Within r2SCAN meta-GGA, BeCaPN$_{3}$ [Cc, #9] is found to have a net moment of 0.0 μB per atom. The (110) surface of ScOs2Sb [Fm-3m] was studied in r2SCAN+rVV10, where its surface energy equals 2.2 J/m². Within r2SCAN meta-GGA, PtAcGe [P$\bar{6}$m2, #187] is found to have a density of 11.05 g/cm³, an energy above competing phases of 30 meV/atom, a cohesive energy of 5.50 eV/atom and a states at Fermi level of 0.75 per eV per atom. NbAg$_{2}$LiSe$_{4}$ [P$\bar{4}$2m, #111] was studied in HSE06 hybrid DFT, where its computed band gap equals 1.9 eV. NaGe$_{2}$MoO$_{6}$ [C2/c, #15] was studied in r2SCAN+rVV10, where its density equals 4.93 g/cm³ and its cohesive energy equals 5.12 eV/atom. FeLaSrO$_{4}$ [P4/mmm, #123] was studied in r2SCAN+U, where its volume equals 14 Å³ per atom. In experiments on CoLiF4 (P21/c), the ordered moment is 3.62 μB (for Co, at 2 K, by neutron diffraction, on a powder). Within r2SCAN+U, CoLiF$_{4}$ [P2$_{1}$2$_{1}$2, #18] is found to have a largest atomic moment of 3.12 μB, a magnetisation of 0.00 T and a lead of parallel spins over the best other order of -48 meV per magnetic atom. SnNiCu$_{2}$S$_{5}$ [R3m, #160] was studied in r2SCAN meta-GGA, where its density equals 4.61 g/cm³, its cohesive energy equals 3.73 eV/atom and its states at Fermi level equals 0.374 per eV per atom. TaW2 [P-3m1] was studied in r2SCAN meta-GGA, where its energy of formation equals -0.1 eV per atom. Re$_{4}$Ag$_{2}$O$_{13}$ [P2/m, #10] was studied in DFT (PBEsol), where its volume equals 13 Å³ per atom. Within r2SCAN meta-GGA, Ir5Cu3 [P-6m2] is found to have a density of 17.81 g/cm³, an energy above competing phases of 55 meV/atom, a cohesive energy of 5.86 eV/atom and a states at Fermi level of 0.68 per eV per atom. MoSBr [F$\bar{4}$3m, #216] was studied in DFT (PBE), where its computed band gap equals 0.8 eV. Cd$_{2}$NaCsS$_{3}$ [R3m, #160] was studied in HSE06 hybrid DFT, where its computed band gap equals 2.1 eV. Within r2SCAN+U, FeOBr [Pmmn] is found to have a largest atomic moment of 3.86 μB, a magnetisation of 0.00 T and a lead of parallel spins over the best other order of -103 meV per magnetic atom. Within r2SCAN meta-GGA, ordered Rb$_{0.5}$K$_{0.5}$BaF$_{3}$ [P2$_{1}$/m, #11] is found to have a volume of 19 Å³ per atom. Ni$_{5}$Hf [P6/mmm, #191] was studied in DFT (PBE), where its energy of formation equals -0.3 eV per atom.